{"formula": "Ti2NiAl5", "sg": "No. 3", "xc": "DFT-r2SCAN", "volume [Å³/atom]": 15.1}
{"formula": "ordered Hf0.5Zr0.5O2", "sg": "No. 115", "case": "[110] axis strained uniaxially by +1.6%", "experiment": "Hf0.5Zr0.5O2 (orthorhombic Pca2_1 (ferroelectric), Pca21): static permittivity = 32 (film, 10 nm, 300 K, capacitance-electric field measurement)", "xc": "DFT-PBEsol", "remark": "doubtful", "ε_s": 73.9}
{"formula": "Sr2TiSnO6", "sg": "No. 225", "xc": "DFT-PBE", "unit cell dimension a [angstrom]": 8.054, "calculated density [g/cc]": 5.566, "mean NN distance [angstrom]": 2.151, "minimum distance from O to its nearest neighbors [angstrom]": 1.965, "longest O–X distance (X = first-shell neighbor) [angstrom]": 2.062}
{"formula": "ordered Hf0.75Ti0.25Se2", "sg": "No. 25", "xc": "r2SCAN+D3(BJ)", "remark": "doubtful: it relaxed to a cell whose proportions differ from the given one's by over 8%", "volume [Å³/atom]": 25.8}
{"formula": "WReSe4", "sg": "P-6m2", "xc": "PBE+D3(BJ)", "heat of formation [eV/atom]": -0.31}
{"formula": "iridium(IV) sulfide", "sg": "No. 164", "experiment": "IrS2 (Pnma): volume = 16.54 Å³/atom (diffraction)", "xc": "PBE+D3(BJ)", "volume [Å³/atom]": 16.8}
{"formula": "YScInN3", "sg": "No. 156", "xc": "HSE03", "calculated direct gap E_g,dir [eV]": 2.951}
{"formula": "Sr3CoIrO6", "sg": "No. 167", "xc": "DFT-PBEsol", "magnetic moment [μ_B/atom]": 0.36}
{"formula": "lithiophilite (LMP)", "xc": "PBEsol+U", "remark": "not the ground state", "average electron effective mass [m_e]": 0.47}
{"formula": "H2CoO2", "sg": "P-3m1", "case": "-1.5% biaxial strain in the (0001) plane, other dimensions held", "xc": "rev-vdW-DF2", "magnetic moment [μ_B/atom]": 0.60}
{"formula": "BaW6O18", "sg": "No. 183", "case": "(0001)-plane biaxial strain: +3%, cell clamped out of plane", "xc": "DFT-PBEsol", "DOS within ~0.4 eV of E_F [states/eV per atom]": 0.181, "average in-plane stress (tensile positive) [GPa]": 12.32}
{"formula": "In2GeSiO7", "sg": "No. 8", "xc": "DFT-PBEsol", "minimum distance from In to its nearest neighbors [angstrom]": 2.085, "longest In–X distance (X = first-shell neighbor) [angstrom]": 2.267}
{"formula": "LaCu2", "sg": "No. 191", "case": "pressurized to 2 GPa", "xc": "DFT-r2SCAN", "calculated E_g [eV]": 0.00}
{"formula": "ordered Sb2S1.5Se0.5Te", "case": "atomically thin sheet, uniaxial strain ε_yy = -1.2%, y in-plane and ⊥ shortest lattice vector", "xc": "DFT (LDA)", "remark": "doubtful", "E_vac − E_CBM [eV]": 4.75}
{"formula": "ordered ScIn0.5Ga0.5S3", "sg": "No. 8", "xc": "DFT-PBEsol", "remark": "doubtful", "average electron effective mass [m_e]": 0.86}
{"formula": "PtTe", "sg": "No. 225", "xc": "DFT-PBE", "DOS within ~0.2 eV of E_F [states/eV per atom]": 0.519, "average v_F [10⁵ m/s]": 11.37}
{"formula": "ordered In0.75Ga0.25Se", "sg": "No. 156", "xc": "PET-OMAD-S+D3(BJ) (machine-learned potential)", "remark": "without LO-TO splitting", "highest optical phonon frequency at Γ [cm-1]": 261}
{"formula": "NiWO4", "sg": "P2/c", "case": "+0.75% uniaxial strain along [001]", "xc": "DFT-PBEsol", "magnetic moment [μ_B/atom]": 0.33}
{"formula": "CoNi3Si8", "sg": "No. 12", "case": "[010] axis strained uniaxially by +2%", "xc": "PW91", "calculated E_g [eV]": 0.00}
{"formula": "TiSiP2I2", "sg": "No. 6", "case": "pressurized to 1 GPa", "xc": "r2SCAN+D3(BJ)", "longest Ti–X distance (X = first-shell neighbor) [angstrom]": 2.909, "(V − V_0)/V_0 [%]": -5.173}
{"formula": "InBN2", "sg": "No. 160", "xc": "DFT-r2SCAN", "calculated density [g/cc]": 6.025, "mean NN distance [angstrom]": 1.704, "unit cell dimension a [angstrom]": 3.076, "c-axis length [angstrom]": 15.50, "average distance from the N site to its first coordination shell [angstrom]": 1.754}
{"formula": "ordered Sn0.3Ge0.3Si0.4", "sg": "No. 44", "case": "[010] axis strained uniaxially by +0.75%", "xc": "GFN1-xTB (tight binding)", "volume [Å³/atom]": 25.6}
{"formula": "Pb2ZrTiO6", "sg": "Pmm2", "case": "+2% biaxial strain in the (010) plane, other dimensions held", "xc": "DFT-r2SCAN", "remark": "doubtful: it includes the strain energy of another functional's geometry", "total energy per atom referenced to zero strain [meV per atom]": 17.23}
{"formula": "ordered HgS0.25Te0.75", "sg": "No. 115", "xc": "DFT-PBE", "bulk elastic modulus [GPa]": 37}